DFT results

At the DFT (PBEsol) level, PbSnCs₂I₆ in P4/mmm, no. 123 shows a cell volume per atom of 47.6 Å3/atom. At the Stillinger-Weber (force field) level, ordered Cd₀.₂Hg₀.₈S in R3m, no. 160 (biaxially strained by -0.8% in the (0001) plane) shows a cell volume per atom of 24.8 Å3/atom. According to PBE+D3(BJ), pyrite iridium(IV) sulfide has a cell volume per atom of 15.3 Å3/atom. In the lab, IrS2 (Pnma) shows a volume of 16.54 Å³/atom (diffraction). At the TPSS level, ordered Cd₀.₂₅Zn₀.₇₅O in I4̄2m, no. 121 shows a cell volume per atom of 13.1 Å3/atom. At the MACE-MPA-0 (machine-learned potential) level, Bi₂AgCoY₂ in R3m, no. 160 (biaxially strained by -1% in the (0001) plane) shows a cell volume per atom of 24.5 Å3/atom. According to DFT (PBE), CsCl-type RuTi has a cell volume per atom of 14.6 Å3/atom. When it is measured, the volume is 14.47 Å³/atom (diffraction). At the DFT (PBEsol) level, AuAg12In3 in Pmmm (-0.8% uniaxial strain along [010]) shows a cell volume per atom of 17.4 Å3/atom. At the r2SCAN meta-GGA level, AgNiCu₂ in F4̄3m, no. 216 shows a cell volume per atom of 12.6 Å3/atom. According to DFT (PBE), NiPdGeSi in Pm, no. 6 has a cell volume per atom of 14.4 Å3/atom. According to SevenNet-0 (machine-learned potential), lead hafnate (PbHfO₃) in Pnma, no. 62 has a cell volume per atom of 14.1 Å3/atom. When PbHfO3 (Pbam) is measured, the volume is 13.97 Å³/atom (diffraction). At the DFT (PBE) level, Nb₂Na₂O₃Se₃ in R3, no. 146 shows a cell volume per atom of 18.6 Å3/atom. According to DFT (PBEsol), Sc₃Y₂N₅ in C2/m, no. 12 (biaxially strained by +2% in the (100) plane) has a cell volume per atom of 12.9 Å3/atom. According to r2SCAN+rVV10, beta1-trinickel silicide has a cell volume per atom of 10.3 Å3/atom. At the vdW-DF2 level, TiPBr in P6̄m2, no. 187 (biaxially strained by +1.5% in the (0001) plane) shows a cell volume per atom of 26.3 Å3/atom. According to DFT (PBE), VMoTi₂Si₄ in Pmm2, no. 25 (biaxially strained by -3% in the (010) plane) has a cell volume per atom of 13.9 Å3/atom. According to PBE+D3(BJ), ordered W₀.₅Mo₀.₅S₂ in R3m, no. 160 (under uniaxial strain of +0.75% in the [11̄00] direction) has a cell volume per atom of 17.3 Å3/atom. According to rigid-ion Morse (force field), alpha-lithia (pressurized to 1.5 GPa) has a cell volume per atom of 8.1 Å3/atom. As measured, Li2O (Fm-3m) at ambient pressure has a volume of 8.19 Å³/atom (diffraction). At the DFT (PBE) level, Zn₄SSeTe₂ in P2/m, no. 10 shows a cell volume per atom of 20.9 Å3/atom. According to DFT (PBEsol), In3Ag5 in Pm has a cell volume per atom of 18.9 Å3/atom. According to PET-OMat-S (machine-learned potential), rutile GeO2 in P42/mnm (+1% biaxial strain in the (001) plane) has a cell volume per atom of 9.9 Å3/atom. In the lab, unstrained GeO2 (P42/mnm) shows a volume of 9.20 Å³/atom (diffraction). At the PET-OMAD-S (machine-learned potential) level, ordered AlSb₀.₇₅As₀.₂₅ in Amm2, no. 38 shows a cell volume per atom of 27.5 Å3/atom. At the DFT (PBE) level, Ni₄WTi in C2/m, no. 12 (biaxially strained by -1% in the (010) plane) shows a cell volume per atom of 12.3 Å3/atom. At the r2SCAN meta-GGA level, AlIn₃Sc₃N₇ in Cm, no. 8 (biaxially strained by +3% in the (001) plane) shows a cell volume per atom of 12.1 Å3/atom. At the r2SCAN meta-GGA level, 2H-cuprous aluminate (biaxially strained by -2.4% in the (0001) plane) shows a cell volume per atom of 9.5 Å3/atom. In experiments on unstrained CuAlO2 (P63/mmc), the volume is 9.99 Å³/atom (diffraction).